First-principles data

Calculations on Be3P2 (space group No. 122) with r²SCAN yield an energy of formation of -0.33 eV per atom.
With Boltzmann equation in the hybrid HSE06, we obtain for ZnMn2WN4 (space group No. 121) (temperature: 300) a mean width of the phonons, as a share of their frequency, at 300 K by the Boltzmann equation in HSE06 of 0.71 % and a share of the lattice thermal conductivity that is tunnelling between modes at 300 K by the Boltzmann equation in HSE06 of 0.45 %.
With HSE06, we obtain for NaCuO (space group No. 67) a calculated least direct gap of 2.56 eV.
Calculations on ZnSc8Hf3Zr4N16 (space group R-3m) with r²SCAN yield a width of the clear window above the lowest plasmon of 0.39 eV, a width of the hyperbolic range of photon energy of 0.00 eV, a chroma C* of 55, a lightness L* of 47, a redness a* of 55 and a yellowness b* of 4.
Calculations on CaO(201) (space group No. 65) with r²SCAN yield an ionization potential of 4.12 eV.
Calculations on ScTiN2 (space group No. 129) with r2SCAN+rVV10, for the best-conducting or the mean polarisation yield an energy of the lowest plasmon for the best-conducting or the mean polarisation of 1.90 eV.
Calculations on ScMnCo4Al2 (space group No. 166) with r²SCAN (remark: the magnetic order is undecided) yield a largest atomic moment of 3.08 μB, a magnetisation of 0.50 T, a size of the spin polarisation at Fermi level of 58 % and a lead of parallel spins over the best other order of 0.0 meV per magnetic atom.
Calculations on BiAuO3 (space group Pbcm) with r²SCAN yield a density of 10.16 g/cm³, an energy above competing phases of 5 meV/atom and a cohesive energy of 3.60 eV/atom.
Calculations on NaBe6Al4SbO15 (space group No. 160) with r²SCAN yield a density of 3.87 g/cm³, an energy above competing phases of 78 meV/atom and a cohesive energy of 5.91 eV/atom.
Calculations on HfTiMoO7 (space group Cmcm) (gap: HSE06, wavelength: 589, thickness: 500) with r2SCAN with independent particles and HSE06's gap yield a spread of the onset of absorption between polarisations of 2.07 eV, an absorption coefficient at 589 nm of 0.09 per μm, a limiting solar efficiency of a film 500 nm thick of 12.4 % and an electronic permittivity by independent particles of 5.41.
Calculations on CuO (space group No. 15) (temperature: 100) with Boltzmann equation in r2SCAN+U (remark: without scattering by spins) yield a mean lattice thermal conductivity at 100 K by the Boltzmann equation in r2SCAN+U of 257.86 W/(m K), a lattice thermal conductivity in its worst direction at 100 K by the Boltzmann equation in r2SCAN+U of 160.54 W/(m K) and a ratio of the best direction's lattice thermal conductivity to the worst's at 100 K by the Boltzmann equation in r2SCAN+U of 2.20.
Calculations on PO2 (space group No. 160) with r²SCAN yield a net moment of 0.00 μB per atom.
With r²SCAN, we obtain for Mn3As (space group No. 82) a net moment of 0.00 μB per atom.
With r²SCAN, we obtain for Ba3Y4O9(10-12) (space group No. 182) a surface energy of 1.03 J/m².
With rev-vdW-DF2, we obtain for Pt2B (space group No. 166) a net moment of 0.00 μB per atom.
With PBEsol, with HSE06's band energies, we obtain for GaSiAsSe (space group R3m) (carriers: holes) a hole mobility from full matrix elements, along the best axis of 690 cm²/(V s), a hole mobility in the basal plane of 140 cm²/(V s), a hole mobility along c, where the crystal is tetragonal, trigonal or hexagonal of 690 cm²/(V s), a weighted hole mobility, the mobility times the density-of-states mass to the power 3/2 of 110 cm²/(V s), a momentum relaxation time of holes of 57 fs and a size of the Seebeck coefficient with 10¹⁸ holes per cm³, by that model of 360 μV/K.
Calculations on Li2PbSnBi5Sb (space group R3m) with r2SCAN+rVV10 yield a volume of 30.8 Å³ per atom.
Calculations on LiTaO2 (space group No. 166) with r2SCAN+rVV10 yield an energy of formation of -2.37 eV per atom.
With r²SCAN, we obtain for Mg2SbN (space group P2/m) a net moment of 0.00 μB per atom.
Calculations on Nb3Mo4(10-17) (space group No. 166) with r²SCAN yield a surface energy of 2.80 J/m².
Experimentally, Sb2O3 (Fd-3m) has a volume of 17.34 Å³/atom (diffraction). With r²SCAN, we obtain for gamma-Sb2O3 a volume of 17.4 Å³ per atom.
Measurements on NaN3 (C2/m) find a bulk modulus of 17.56 GPa (equation of state). Calculations on NaN3 (space group No. 140) with r2SCAN, Reuss's bound at 300 K yield a Reuss bulk modulus at 300 K by r2SCAN of 26.0 GPa.
With r²SCAN, we obtain for Co4Be3Al (space group No. 229) a net moment of 0.00 μB per atom.
With HSE06, we obtain for 2H-AuAlO2 (space group No. 194) a calculated least direct gap of 2.59 eV and a calculated band gap with spin-orbit coupling of 1.73 eV.
Experimentally, MgSiP2 (I-42d) has a density of 2.296 g/cm³ (chalcopyrite, X-ray). With r²SCAN, we obtain for chalcopyrite MgSiP2 (space group I-42d) a density of 2.28 g/cm³, an energy above competing phases of -76 meV/atom and a cohesive energy of 3.82 eV/atom.
With G0W0@r2SCAN (with r2SCAN's spin-orbit coupling added), we obtain for Mg2BeTeSe2 (space group No. 44) a calculated least direct gap by G0W0 with spin-orbit coupling of 4.15 eV and a calculated excess of the least direct gap over the band gap by G0W0 with spin-orbit coupling of 0.04 eV.
Calculations on CaGa2O4 (space group No. 62) with PBEsol yield an energy of formation of -2.28 eV per atom.
With r²SCAN, we obtain for ScNb4C4N (space group No. 156) a net moment of 0.00 μB per atom.
Calculations on NaCaMgAlS4 (space group No. 7) with r²SCAN (remark: relaxed again to a b axis 15% shorter than its try's) yield a largest coupling of a longitudinal thickness vibration of 24.4 %, a largest longitudinal piezoelectric strain coefficient of 33.4 pC/N, a largest longitudinal piezoelectric stress coefficient of 1.20 C/m², a largest transverse coefficient e31,f of a clamped film of 1.19 C/m², a largest longitudinal piezoelectric voltage coefficient of 246.9 mV m/N and a largest harvesting figure e31,f²/ε of 11.5 GPa.
Calculations on GaAlF4 (space group Cc) with r²SCAN yield an energy of formation of -3.13 eV per atom.
Calculations on CaMnB4(101) (space group No. 55) with r²SCAN yield a work function of 3.74 eV.
With HSE06, we obtain for CaSnSe2 (space group No. 166) a calculated least direct gap of 1.45 eV, a density of 4.84 g/cm³ and an energy above competing phases of 68 meV/atom.